{"compound": "monoclinic PtMnO₄", "space_group": "P2/m", "system": "temperature: 300", "method": "Boltzmann equation in PET-OMat, on a structure that the potential relaxed and DFT didn't", "share of the lattice thermal conductivity that is tunnelling between modes at 300 K by the Boltzmann equation in a learned potential [%]": 2.13, "share of the heat-carrying phonons' scattering that is by four-phonon collisions at 300 K by the Boltzmann equation in a learned potential [%]": 15.8, "free path beyond which half of the heat is carried at 300 K by the Boltzmann equation in a learned potential [nm]": 22.3, "lattice thermal conductivity along a at 300 K by the Boltzmann equation in a learned potential [W/(m K)]": 7.96, "lattice thermal conductivity along b at 300 K by the Boltzmann equation in a learned potential [W/(m K)]": 21.69, "lattice thermal conductivity along c at 300 K by the Boltzmann equation in a learned potential [W/(m K)]": 6.84}
{"compound": "tetragonal zinc silicon arsenide (ZnSiAs₂)", "space_group": "I4̄2d", "system": "temperature: 300", "method": "Boltzmann equation in PET-MAD, on a structure that the potential relaxed and DFT didn't", "share of the lattice thermal conductivity that is tunnelling between modes at 300 K by the Boltzmann equation in a learned potential [%]": 0.72, "share of the heat-carrying phonons' scattering that is by four-phonon collisions at 300 K by the Boltzmann equation in a learned potential [%]": 10.3, "free path beyond which half of the heat is carried at 300 K by the Boltzmann equation in a learned potential [nm]": 252.5, "lattice thermal conductivity along a at 300 K by the Boltzmann equation in a learned potential [W/(m K)]": 25.20, "lattice thermal conductivity along b at 300 K by the Boltzmann equation in a learned potential [W/(m K)]": 25.20, "lattice thermal conductivity along c at 300 K by the Boltzmann equation in a learned potential [W/(m K)]": 23.02, "experiment": "thermal conductivity 14 W/(m K) (300 K), thermal conductivity 0.14 W/(cm K) (300 K)"}
{"compound": "monoclinic magnesium metavanadate (MgV₂O₆)", "space_group": "C2/m", "system": "temperature: 300", "method": "Boltzmann equation in PET-MAD, on a structure that the potential relaxed and DFT didn't", "share of the lattice thermal conductivity that is tunnelling between modes at 300 K by the Boltzmann equation in a learned potential [%]": 12.53, "share of the heat-carrying phonons' scattering that is by four-phonon collisions at 300 K by the Boltzmann equation in a learned potential [%]": 9.7, "free path beyond which half of the heat is carried at 300 K by the Boltzmann equation in a learned potential [nm]": 4.7, "lattice thermal conductivity along a at 300 K by the Boltzmann equation in a learned potential [W/(m K)]": 4.03, "lattice thermal conductivity along b at 300 K by the Boltzmann equation in a learned potential [W/(m K)]": 6.10, "lattice thermal conductivity along c at 300 K by the Boltzmann equation in a learned potential [W/(m K)]": 3.75}
{"compound": "rhombohedral La₂GeBr₂", "space_group": "R3̄m", "system": "temperature: 300", "method": "Boltzmann equation in PET-MAD, on a structure that the potential relaxed and DFT didn't", "share of the lattice thermal conductivity that is tunnelling between modes at 300 K by the Boltzmann equation in a learned potential [%]": 2.00, "share of the heat-carrying phonons' scattering that is by four-phonon collisions at 300 K by the Boltzmann equation in a learned potential [%]": 8.0, "free path beyond which half of the heat is carried at 300 K by the Boltzmann equation in a learned potential [nm]": 23.9, "lattice thermal conductivity along a at 300 K by the Boltzmann equation in a learned potential [W/(m K)]": 3.72, "lattice thermal conductivity along b at 300 K by the Boltzmann equation in a learned potential [W/(m K)]": 3.72, "lattice thermal conductivity along c at 300 K by the Boltzmann equation in a learned potential [W/(m K)]": 0.27}
{"compound": "hexagonal Ta₃YO₆", "space_group": "P6₃/mcm", "system": "temperature: 300", "method": "Boltzmann equation in PET-MAD, on a structure that the potential relaxed and DFT didn't", "share of the lattice thermal conductivity that is tunnelling between modes at 300 K by the Boltzmann equation in a learned potential [%]": 0.66, "share of the heat-carrying phonons' scattering that is by four-phonon collisions at 300 K by the Boltzmann equation in a learned potential [%]": 5.2, "free path beyond which half of the heat is carried at 300 K by the Boltzmann equation in a learned potential [nm]": 80.6, "lattice thermal conductivity along a at 300 K by the Boltzmann equation in a learned potential [W/(m K)]": 30.66, "lattice thermal conductivity along b at 300 K by the Boltzmann equation in a learned potential [W/(m K)]": 30.66, "lattice thermal conductivity along c at 300 K by the Boltzmann equation in a learned potential [W/(m K)]": 10.24}
{"compound": "trigonal Be₃PoTe₂", "space_group": "P3m1", "system": "temperature: 300", "method": "Boltzmann equation in PET-MAD, on a structure that the potential relaxed and DFT didn't", "share of the lattice thermal conductivity that is tunnelling between modes at 300 K by the Boltzmann equation in a learned potential [%]": 0.29, "share of the heat-carrying phonons' scattering that is by four-phonon collisions at 300 K by the Boltzmann equation in a learned potential [%]": 10.8, "free path beyond which half of the heat is carried at 300 K by the Boltzmann equation in a learned potential [nm]": 137.4, "lattice thermal conductivity along a at 300 K by the Boltzmann equation in a learned potential [W/(m K)]": 44.45, "lattice thermal conductivity along b at 300 K by the Boltzmann equation in a learned potential [W/(m K)]": 44.45, "lattice thermal conductivity along c at 300 K by the Boltzmann equation in a learned potential [W/(m K)]": 28.09}
{"compound": "monoclinic ZrTlCsSe₃", "space_group": "P2₁/c", "system": "temperature: 300", "method": "Boltzmann equation in PET-MAD, on a structure that the potential relaxed and DFT didn't", "share of the lattice thermal conductivity that is tunnelling between modes at 300 K by the Boltzmann equation in a learned potential [%]": 32.13, "share of the heat-carrying phonons' scattering that is by four-phonon collisions at 300 K by the Boltzmann equation in a learned potential [%]": 12.9, "free path beyond which half of the heat is carried at 300 K by the Boltzmann equation in a learned potential [nm]": 3.0, "lattice thermal conductivity along a at 300 K by the Boltzmann equation in a learned potential [W/(m K)]": 0.29, "lattice thermal conductivity along b at 300 K by the Boltzmann equation in a learned potential [W/(m K)]": 0.20, "lattice thermal conductivity along c at 300 K by the Boltzmann equation in a learned potential [W/(m K)]": 0.98}
{"compound": "orthorhombic Pt₃CdO₆", "space_group": "Cmmm", "system": "temperature: 300", "method": "Boltzmann equation in PET-MAD, on a structure that the potential relaxed and DFT didn't", "share of the lattice thermal conductivity that is tunnelling between modes at 300 K by the Boltzmann equation in a learned potential [%]": 0.44, "share of the heat-carrying phonons' scattering that is by four-phonon collisions at 300 K by the Boltzmann equation in a learned potential [%]": 5.6, "free path beyond which half of the heat is carried at 300 K by the Boltzmann equation in a learned potential [nm]": 209.3, "lattice thermal conductivity along a at 300 K by the Boltzmann equation in a learned potential [W/(m K)]": 40.11, "lattice thermal conductivity along b at 300 K by the Boltzmann equation in a learned potential [W/(m K)]": 33.82, "lattice thermal conductivity along c at 300 K by the Boltzmann equation in a learned potential [W/(m K)]": 57.76}
{"compound": "orthorhombic zinc germanium nitride (ZnGeN₂)", "space_group": "Pna2₁", "system": "temperature: 300", "method": "Boltzmann equation in PET-MAD, on a structure that the potential relaxed and DFT didn't", "share of the lattice thermal conductivity that is tunnelling between modes at 300 K by the Boltzmann equation in a learned potential [%]": 0.40, "share of the heat-carrying phonons' scattering that is by four-phonon collisions at 300 K by the Boltzmann equation in a learned potential [%]": 4.0, "free path beyond which half of the heat is carried at 300 K by the Boltzmann equation in a learned potential [nm]": 446.5, "lattice thermal conductivity along a at 300 K by the Boltzmann equation in a learned potential [W/(m K)]": 66.22, "lattice thermal conductivity along b at 300 K by the Boltzmann equation in a learned potential [W/(m K)]": 62.62, "lattice thermal conductivity along c at 300 K by the Boltzmann equation in a learned potential [W/(m K)]": 70.71}
{"compound": "Tl2Ca2O5", "space_group": "C2/m", "system": "temperature: 300", "method": "Boltzmann equation in PET-MAD, on a structure that the potential relaxed and DFT didn't", "share of the lattice thermal conductivity that is tunnelling between modes at 300 K by the Boltzmann equation in a learned potential [%]": 18.37, "share of the heat-carrying phonons' scattering that is by four-phonon collisions at 300 K by the Boltzmann equation in a learned potential [%]": 9.0, "free path beyond which half of the heat is carried at 300 K by the Boltzmann equation in a learned potential [nm]": 8.8, "lattice thermal conductivity along a at 300 K by the Boltzmann equation in a learned potential [W/(m K)]": 1.99, "lattice thermal conductivity along b at 300 K by the Boltzmann equation in a learned potential [W/(m K)]": 3.95, "lattice thermal conductivity along c at 300 K by the Boltzmann equation in a learned potential [W/(m K)]": 1.58}
{"compound": "tetragonal ZnCdCu₄O₈", "space_group": "I4̄", "system": "temperature: 300", "method": "Boltzmann equation in PET-MAD, on a structure that the potential relaxed and DFT didn't", "share of the lattice thermal conductivity that is tunnelling between modes at 300 K by the Boltzmann equation in a learned potential [%]": 16.70, "share of the heat-carrying phonons' scattering that is by four-phonon collisions at 300 K by the Boltzmann equation in a learned potential [%]": 13.5, "free path beyond which half of the heat is carried at 300 K by the Boltzmann equation in a learned potential [nm]": 11.8, "lattice thermal conductivity along a at 300 K by the Boltzmann equation in a learned potential [W/(m K)]": 2.66, "lattice thermal conductivity along b at 300 K by the Boltzmann equation in a learned potential [W/(m K)]": 2.66, "lattice thermal conductivity along c at 300 K by the Boltzmann equation in a learned potential [W/(m K)]": 3.08}
{"compound": "orthorhombic InRbCs₂As₂", "space_group": "Ibam", "system": "temperature: 300", "method": "Boltzmann equation in PET-MAD, on a structure that the potential relaxed and DFT didn't", "share of the lattice thermal conductivity that is tunnelling between modes at 300 K by the Boltzmann equation in a learned potential [%]": 11.33, "share of the heat-carrying phonons' scattering that is by four-phonon collisions at 300 K by the Boltzmann equation in a learned potential [%]": 17.2, "free path beyond which half of the heat is carried at 300 K by the Boltzmann equation in a learned potential [nm]": 15.6, "lattice thermal conductivity along a at 300 K by the Boltzmann equation in a learned potential [W/(m K)]": 0.66, "lattice thermal conductivity along b at 300 K by the Boltzmann equation in a learned potential [W/(m K)]": 0.44, "lattice thermal conductivity along c at 300 K by the Boltzmann equation in a learned potential [W/(m K)]": 0.87}
{"compound": "tetragonal ThBiLa₃O₄Te", "space_group": "P4/nmm", "system": "temperature: 300", "method": "Boltzmann equation in PET-MAD, on a structure that the potential relaxed and DFT didn't", "share of the lattice thermal conductivity that is tunnelling between modes at 300 K by the Boltzmann equation in a learned potential [%]": 2.90, "share of the heat-carrying phonons' scattering that is by four-phonon collisions at 300 K by the Boltzmann equation in a learned potential [%]": 9.7, "free path beyond which half of the heat is carried at 300 K by the Boltzmann equation in a learned potential [nm]": 29.3, "lattice thermal conductivity along a at 300 K by the Boltzmann equation in a learned potential [W/(m K)]": 9.60, "lattice thermal conductivity along b at 300 K by the Boltzmann equation in a learned potential [W/(m K)]": 9.60, "lattice thermal conductivity along c at 300 K by the Boltzmann equation in a learned potential [W/(m K)]": 1.93}
{"compound": "tetragonal Be₂CuBS₄", "space_group": "I4̄2m", "system": "temperature: 300", "method": "Boltzmann equation in PET-MAD, on a structure that the potential relaxed and DFT didn't", "share of the lattice thermal conductivity that is tunnelling between modes at 300 K by the Boltzmann equation in a learned potential [%]": 1.09, "share of the heat-carrying phonons' scattering that is by four-phonon collisions at 300 K by the Boltzmann equation in a learned potential [%]": 7.4, "free path beyond which half of the heat is carried at 300 K by the Boltzmann equation in a learned potential [nm]": 187.0, "lattice thermal conductivity along a at 300 K by the Boltzmann equation in a learned potential [W/(m K)]": 18.92, "lattice thermal conductivity along b at 300 K by the Boltzmann equation in a learned potential [W/(m K)]": 18.92, "lattice thermal conductivity along c at 300 K by the Boltzmann equation in a learned potential [W/(m K)]": 18.66}
{"compound": "cubic Au₃Ge₂Si₃P₆", "space_group": "I4̄3m", "system": "temperature: 300", "method": "Boltzmann equation in PET-MAD, on a structure that the potential relaxed and DFT didn't", "share of the lattice thermal conductivity that is tunnelling between modes at 300 K by the Boltzmann equation in a learned potential [%]": 41.00, "share of the heat-carrying phonons' scattering that is by four-phonon collisions at 300 K by the Boltzmann equation in a learned potential [%]": 15.0, "free path beyond which half of the heat is carried at 300 K by the Boltzmann equation in a learned potential [nm]": 1.7, "lattice thermal conductivity along a at 300 K by the Boltzmann equation in a learned potential [W/(m K)]": 0.49, "lattice thermal conductivity along b at 300 K by the Boltzmann equation in a learned potential [W/(m K)]": 0.49, "lattice thermal conductivity along c at 300 K by the Boltzmann equation in a learned potential [W/(m K)]": 0.49}
{"compound": "cubic lutetium stannate (Lu₂Sn₂O₇)", "space_group": "Fd3̄m", "system": "temperature: 300", "method": "Boltzmann equation in PET-MAD, on a structure that the potential relaxed and DFT didn't", "share of the lattice thermal conductivity that is tunnelling between modes at 300 K by the Boltzmann equation in a learned potential [%]": 18.36, "share of the heat-carrying phonons' scattering that is by four-phonon collisions at 300 K by the Boltzmann equation in a learned potential [%]": 20.5, "free path beyond which half of the heat is carried at 300 K by the Boltzmann equation in a learned potential [nm]": 16.7, "lattice thermal conductivity along a at 300 K by the Boltzmann equation in a learned potential [W/(m K)]": 3.02, "lattice thermal conductivity along b at 300 K by the Boltzmann equation in a learned potential [W/(m K)]": 3.02, "lattice thermal conductivity along c at 300 K by the Boltzmann equation in a learned potential [W/(m K)]": 3.02}
{"compound": "Rb3Ag2GaS4", "space_group": "P21/c", "system": "temperature: 300", "method": "Boltzmann equation in PET-MAD, on a structure that the potential relaxed and DFT didn't", "share of the lattice thermal conductivity that is tunnelling between modes at 300 K by the Boltzmann equation in a learned potential [%]": 37.64, "share of the heat-carrying phonons' scattering that is by four-phonon collisions at 300 K by the Boltzmann equation in a learned potential [%]": 13.6, "free path beyond which half of the heat is carried at 300 K by the Boltzmann equation in a learned potential [nm]": 9.6, "lattice thermal conductivity along a at 300 K by the Boltzmann equation in a learned potential [W/(m K)]": 0.38, "lattice thermal conductivity along b at 300 K by the Boltzmann equation in a learned potential [W/(m K)]": 0.47, "lattice thermal conductivity along c at 300 K by the Boltzmann equation in a learned potential [W/(m K)]": 0.35}
{"compound": "trigonal CrFeF₆", "space_group": "P312", "system": "temperature: 300", "method": "Boltzmann equation in PET-OMat, on a structure that the potential relaxed and DFT didn't", "share of the lattice thermal conductivity that is tunnelling between modes at 300 K by the Boltzmann equation in a learned potential [%]": 2.74, "share of the heat-carrying phonons' scattering that is by four-phonon collisions at 300 K by the Boltzmann equation in a learned potential [%]": 7.1, "free path beyond which half of the heat is carried at 300 K by the Boltzmann equation in a learned potential [nm]": 40.6, "lattice thermal conductivity along a at 300 K by the Boltzmann equation in a learned potential [W/(m K)]": 9.46, "lattice thermal conductivity along b at 300 K by the Boltzmann equation in a learned potential [W/(m K)]": 9.46, "lattice thermal conductivity along c at 300 K by the Boltzmann equation in a learned potential [W/(m K)]": 16.02}
{"compound": "CuMgF4", "space_group": "C2/m", "system": "temperature: 300", "method": "Boltzmann equation in PET-MAD, on a structure that the potential relaxed and DFT didn't", "share of the lattice thermal conductivity that is tunnelling between modes at 300 K by the Boltzmann equation in a learned potential [%]": 4.69, "share of the heat-carrying phonons' scattering that is by four-phonon collisions at 300 K by the Boltzmann equation in a learned potential [%]": 9.2, "free path beyond which half of the heat is carried at 300 K by the Boltzmann equation in a learned potential [nm]": 11.4, "lattice thermal conductivity along a at 300 K by the Boltzmann equation in a learned potential [W/(m K)]": 6.90, "lattice thermal conductivity along b at 300 K by the Boltzmann equation in a learned potential [W/(m K)]": 8.69, "lattice thermal conductivity along c at 300 K by the Boltzmann equation in a learned potential [W/(m K)]": 9.82}
{"compound": "CuGaTe2", "space_group": "P-4m2", "system": "temperature: 300", "method": "Boltzmann equation in PET-MAD, on a structure that the potential relaxed and DFT didn't", "share of the lattice thermal conductivity that is tunnelling between modes at 300 K by the Boltzmann equation in a learned potential [%]": 0.29, "share of the heat-carrying phonons' scattering that is by four-phonon collisions at 300 K by the Boltzmann equation in a learned potential [%]": 16.8, "free path beyond which half of the heat is carried at 300 K by the Boltzmann equation in a learned potential [nm]": 172.7, "lattice thermal conductivity along a at 300 K by the Boltzmann equation in a learned potential [W/(m K)]": 15.57, "lattice thermal conductivity along b at 300 K by the Boltzmann equation in a learned potential [W/(m K)]": 15.57, "lattice thermal conductivity along c at 300 K by the Boltzmann equation in a learned potential [W/(m K)]": 13.57, "experiment": "CuGaTe2 (I-42d): thermal conductivity 8 W/(m K) (polycrystal, 295 K, laser flash with Dulong-Petit heat capacity), thermal conductivity 7.4 W/(m K) (300 K)"}
{"compound": "HfSiO4", "space_group": "I41/amd", "system": "temperature: 300, grain: 20", "method": "Boltzmann equation in PET-MAD, on a structure that the potential relaxed and DFT didn't", "share of the lattice thermal conductivity that is tunnelling between modes at 300 K by the Boltzmann equation in a learned potential [%]": 2.00, "share of the heat-carrying phonons' scattering that is by four-phonon collisions at 300 K by the Boltzmann equation in a learned potential [%]": 3.0, "free path beyond which half of the heat is carried at 300 K by the Boltzmann equation in a learned potential [nm]": 87.5, "lattice thermal conductivity along a at 300 K by the Boltzmann equation in a learned potential [W/(m K)]": 18.84, "lattice thermal conductivity along b at 300 K by the Boltzmann equation in a learned potential [W/(m K)]": 18.84, "lattice thermal conductivity along c at 300 K by the Boltzmann equation in a learned potential [W/(m K)]": 27.02, "experiment": "thermal conductivity 11 W/(m K) (polycrystal, 295 K), thermal conductivity 13.3 W/(m K) (polycrystal, 97.6% dense, 303 K, laser flash and hot disk)"}
{"compound": "tetragonal GaZn₂PN₄", "space_group": "I4̄2m", "system": "temperature: 300, grain: 20", "method": "Boltzmann equation in PET-MAD, on a structure that the potential relaxed and DFT didn't", "share of the lattice thermal conductivity that is tunnelling between modes at 300 K by the Boltzmann equation in a learned potential [%]": 0.32, "share of the heat-carrying phonons' scattering that is by four-phonon collisions at 300 K by the Boltzmann equation in a learned potential [%]": 3.4, "free path beyond which half of the heat is carried at 300 K by the Boltzmann equation in a learned potential [nm]": 299.8, "lattice thermal conductivity along a at 300 K by the Boltzmann equation in a learned potential [W/(m K)]": 54.56, "lattice thermal conductivity along b at 300 K by the Boltzmann equation in a learned potential [W/(m K)]": 54.56, "lattice thermal conductivity along c at 300 K by the Boltzmann equation in a learned potential [W/(m K)]": 48.74}
{"compound": "monoclinic ZrRbCsTe₃", "space_group": "P2₁/c", "system": "temperature: 300", "method": "Boltzmann equation in PET-MAD, on a structure that the potential relaxed and DFT didn't", "share of the lattice thermal conductivity that is tunnelling between modes at 300 K by the Boltzmann equation in a learned potential [%]": 33.65, "share of the heat-carrying phonons' scattering that is by four-phonon collisions at 300 K by the Boltzmann equation in a learned potential [%]": 11.0, "free path beyond which half of the heat is carried at 300 K by the Boltzmann equation in a learned potential [nm]": 5.4, "lattice thermal conductivity along a at 300 K by the Boltzmann equation in a learned potential [W/(m K)]": 0.37, "lattice thermal conductivity along b at 300 K by the Boltzmann equation in a learned potential [W/(m K)]": 0.26, "lattice thermal conductivity along c at 300 K by the Boltzmann equation in a learned potential [W/(m K)]": 0.72}
{"compound": "Ba3Sr3Cu3Sn3SbSe16", "space_group": "R3c", "system": "temperature: 300", "method": "Boltzmann equation in PET-MAD, on a structure that the potential relaxed and DFT didn't", "share of the lattice thermal conductivity that is tunnelling between modes at 300 K by the Boltzmann equation in a learned potential [%]": 34.87, "share of the heat-carrying phonons' scattering that is by four-phonon collisions at 300 K by the Boltzmann equation in a learned potential [%]": 6.7, "free path beyond which half of the heat is carried at 300 K by the Boltzmann equation in a learned potential [nm]": 34.1, "lattice thermal conductivity along a at 300 K by the Boltzmann equation in a learned potential [W/(m K)]": 0.54, "lattice thermal conductivity along b at 300 K by the Boltzmann equation in a learned potential [W/(m K)]": 0.54, "lattice thermal conductivity along c at 300 K by the Boltzmann equation in a learned potential [W/(m K)]": 0.64}